Computed values

With PET-OMat-S+D3(BJ) (machine-learned potential), we obtain for VMg2I6 (#162) a formation energy of -1.2 eV/atom. Calculations on VO4 (#15) with rVV10 yield a volume of 12 Å³/atom. Calculations on Sn2Ni2ScLa (#164) (at 3 GPa) with HISS (remark: without LO-TO splitting) yield a highest zone-center phonon of 252 cm-1. With HSE06, we obtain for BiTiS2 (#187) a density of states within about 0.2 eV of the Fermi level of 0.149 states/eV per atom, a spin polarisation near the Fermi level of 9.27 % and a largest spin moment on one atom of 0.702 μB. Calculations on Ni2LaZnAs2 (#164) with SevenNet-0 (machine-learned potential) yield a formation energy of -0.7 eV/atom. Experimentally, TiPd (Pmma) has a = 4.55 Å (powder, X-ray diffraction, on the paper's own axes). With r2SCAN, we obtain for B19 TiPd (Pmma) a lattice constant a of 4.559 Å, a lattice constant b of 2.779 Å, a lattice constant c of 4.874 Å, a density of 8.298 g/cm³ and a mean distance to the nearest neighbour of 2.722 Å. With r2SCAN+SOC, we obtain for AlAg5 (#123) (at 3 GPa) a density of states within about 0.2 eV of the Fermi level of 0.269 states/eV per atom. With PET-OMAD-S (machine-learned potential), we obtain for Nb2PdSi2 (Immm) a lowest optical phonon at the zone centre (negative if imaginary) of 112.1 cm⁻¹. Calculations on Hf5Te (C2/m) with HSE06 yield a volume of 22 Å³/atom. Calculations on Be4SeO3 (#215) with LDA (remark: doubtful) yield a mean electronic relative permittivity of 4.207 and a long-wavelength refractive index (mean over directions) of 2.051. Calculations on Ti3RhNi2 (P4/mmm) with r2SCAN+rVV10 yield a volume of 14 Å³/atom. Calculations on CdMgSrH6 (#149) with PET-OMat-S+D3(BJ) (machine-learned potential) (remark: doubtful: the cell and its end members may not have kept one structure) yield an energy of mixing from SrMg2H6 and SrCd2H6 in the P-31m structure of -0.257 meV/atom. With PBEsol, we obtain for Rh10ScZr (#12) (-2.25% uniaxial strain along [100], other dimensions held) (remark: without LO-TO splitting) a highest zone-center phonon of 267 cm-1. Calculations on NiPtRuW (#119) with r2SCAN yield a resistivity at 300 K of 19 μΩ cm. With HSE06, we obtain for Ba3Eu3Ca2Mg4 (I4/mmm) (remark: not the ground state) a magnetic moment of 1.9 μB/atom. Calculations on ordered Hf1.5Ti0.5BiP (#156) with HSE06 yield a density of states within about 0.2 eV of the Fermi level of 0.202 states/eV per atom. Calculations on ordered Ga0.25Al0.75N (#156) (-1.2% uniaxial strain along [0001]) with PET-MAD-S 1.6 (machine-learned potential) yield a volume of 11 Å³/atom. Calculations on ordered Ta1.5Nb2.5Pt (#38) (+3.6% shear strain between [010] and [100]) with r2SCAN yield a lowest optical phonon at the zone centre (negative if imaginary) of 50.51 cm⁻¹. With r2SCAN, we obtain for Hf3C2N (#164) (+1.8% shear strain between [0001] and [1-100]) a density of states within about 0.2 eV of the Fermi level of 0.148 states/eV per atom, an energy relative to the unstrained cell of 2.443 meV/atom and a shear stress of 3.635 GPa. Calculations on Ti2NbAl3 (P-3m1) with r2SCAN yield a calculated band gap of 0.0 eV. Calculations on Hf4RhAu (P4/mmm) with PET-MAD-S 1.6 (machine-learned potential) yield a formation energy of -0.5 eV/atom. Calculations on Al3ZnNi4 (#123) with r2SCAN yield a density of states within about 0.2 eV of the Fermi level of 0.469 states/eV per atom. Calculations on Hf2N2Se (#71) with PBEsol yield a static dielectric constant of 26. With PBEsol, we obtain for PbZn2SeS3 (#8) a calculated smallest direct gap of 0.162 eV. With PET-OMAD-S (machine-learned potential), we obtain for BeZnTe2 (P-4m2) (+0.75% uniaxial strain along [001]) a volume of 25 Å³/atom. Calculations on Cr4TaTi (#216) with SCAN+rVV10 yield a density of states within about 0.2 eV of the Fermi level of 0.568 states/eV per atom. With PBEsol, we obtain for K3Ta2SbO9 (P-3m1) a bulk modulus of 189 GPa. Calculations on ZrSiC2 (#156) (-1.2% biaxial strain in the (0001) plane) with r2SCAN yield a strain normal to the (0001) plane of 1.147 %. Calculations on TiKF5 (#71) with r2SCAN yield a formation energy of -3.6 eV/atom. With r2SCAN+SOC, we obtain for Cu4Au2Pt (#139) a volume of 15 Å³/atom. Calculations on AgAsO3 (#148) with HSE06 yield a formation energy of -0.9 eV/atom. With PET-OMat-S (machine-learned potential), we obtain for LiScAlBiO6 (R3) (-1.5% uniaxial strain along [1-100]) a volume of 11 Å³/atom.